Computed values

r²SCAN+D4 gives a sheet of GaN a calculated lowest direct band-gap energy E_dir of 2.934 eV.

B3LYP predicts that cubic tungsten trioxide has a calculated lowest direct band-gap energy E_dir of 3.082 eV. As measured, WO3 (P21/c) has a smallest direct gap of 3.5 eV (direct optical gap, photoelectrochemical).

GW (G0W0@PBE) predicts that zinc-blende aluminum phosphide (+2.4% biaxial strain parallel to (110), zero out-of-plane strain) has a calculated lowest direct band-gap energy E_dir of 3.378 eV. In the lab, unstrained AlP (F-43m) shows a smallest direct gap of 3.62 eV (experimental value from Madelung's handbook).

PBE0@PBE predicts that LiAgCl2 (R-3m, No. 166) (uniaxial strain ε = -2% along [0001]) has a calculated lowest direct band-gap energy E_dir of 5.300 eV.

HSE06@PBE predicts that hafnium silicate (R-3m, No. 166) has a calculated lowest direct band-gap energy E_dir of 3.408 eV.

HSEsol gives Ca3SiSe (P3m1, No. 156) a calculated lowest direct band-gap energy E_dir of 1.431 eV.

GGA-PBE gives Tl2Y2S3O (Pm, No. 6) (same cell size and shape as K2Y2S3O) a calculated lowest direct band-gap energy E_dir of 2.005 eV.

r²SCAN+rVV10 gives HfZr3Se8 (P-3m1) (+1.6% biaxial strain in the (0001) plane) a calculated lowest direct band-gap energy E_dir of 0.765 eV.